Calculated properties

At the r2SCAN+rVV10 level, trigonal GeAsTe in No. 164 shows a net magnetic moment of 0.00 μB/atom.
According to DFT (r2SCAN), C14 ScFe2 has a net magnetic moment of 1.14 μB/atom. Experimentally, it has a net moment of 0.773 μB/atom (at 4 K, from magnetisation isotherms, on a powder).